DFT results

InBi [P4/nmm], +0.8% biaxial strain in the (110) plane; PBEsol (remark: doubtful: it relaxed to a cell whose proportions differ from the given one's by over 8%); atomic volume 29.6 A^3/atom [lab value: unstrained InBi (P4/nmm): volume 29.88 Å³/atom (diffraction)]
ruthenium copper silicide (Ru$_{3}$Cu$_{2}$Si$_{5}$) [R$\bar{3}$m]; PBEsol; atomic volume 12.4 A^3/atom
In-Fe-Ir compound InFeIr$_{2}$ [P4/mmm], ordered, space group P4/mmm, 33% unlike pairs; PBEsol; atomic volume 14.7 A^3/atom
Hf-Ta-Co compound Hf$_{3}$Ta$_{2}$Co$_{2}$ [C2/m], at p = 4 GPa; PBEsol; atomic volume 16.6 A^3/atom
La4As2SSe2 [C2/m]; r2SCAN; atomic volume 29.0 A^3/atom
rhodium boride (Rh$_{2}$B$_{3}$) [P6$_{3}$/mmc]; LDA; atomic volume 9.5 A^3/atom
barium iridium platinum selenide (Ba$_{2}$IrPtSe$_{6}$) [Fm$\bar{3}$m], at p = 6 GPa; PET-MAD-S 1.6 (machine-learned potential); atomic volume 24.1 A^3/atom
Ag3Pd2Sn [C2], at 2.5 GPa; PBEsol; atomic volume 16.3 A^3/atom
Ti-Mo-Ru-Co compound Ti$_{3}$MoRu$_{3}$Co [P4mm]; PBEsol; atomic volume 13.8 A^3/atom
Rb$_{3}$TaCO$_{8}$ [Cm]; HSE06; atomic volume 18.0 A^3/atom
MgZn$_{5}$S$_{3}$Te$_{3}$ [P3m1], uniaxial strain ε = -0.75% along [11$\bar{2}$0]; PBEsol; atomic volume 24.0 A^3/atom
Co2Ni3Al3 [Amm2], at 5 GPa; SevenNet-0 (machine-learned potential) (remark: doubtful: it relaxed to a cell whose proportions differ from the given one's by over 8%); atomic volume 11.3 A^3/atom
Co3Cu3C2 [R32]; PBEsol; atomic volume 9.9 A^3/atom
CuAlTe2 [I-42d]; HSE06; atomic volume 27.6 A^3/atom
calcium gold antimonide (Ca$_{4}$Au$_{3}$Sb) [I4/mmm]; BEEF-vdW; atomic volume 26.2 A^3/atom
Ca2LaInS4 [P2/m], +1.2% biaxial strain in the (001) plane; PET-OMat-S (machine-learned potential); atomic volume 26.1 A^3/atom
SrS [Pm-3m], at 1.5 GPa; AM05; atomic volume 23.1 A^3/atom [lab value: SrS (Fm-3m) at ambient pressure: volume 27.26 Å³/atom (diffraction)]
NiAuSn6 [R-3]; HSE06; atomic volume 23.9 A^3/atom
cyclododecasulfur (S), +1.6% biaxial strain parallel to (010); PET-OMAD-S+D3(BJ) (machine-learned potential); atomic volume 23.1 A^3/atom [lab value: unstrained S (Pnnm): volume 26.05 Å³/atom (diffraction)]
titanium tin phosphide (Ti$_{2}$SnP) [P6$_{3}$/mmc]; r2SCAN; atomic volume 18.0 A^3/atom
In3BN3P [Cm]; PET-OMat-S (machine-learned potential); atomic volume 15.6 A^3/atom
Sc3FeN [Pm-3m]; MS2; atomic volume 16.8 A^3/atom
Ti-Mo-Al compound Ti$_{3}$MoAl$_{2}$ [P4/mmm]; TM; atomic volume 15.9 A^3/atom
Pt-Cu-Al compound Pt$_{2}$CuAl [P4/mmm]; HSE06; atomic volume 13.8 A^3/atom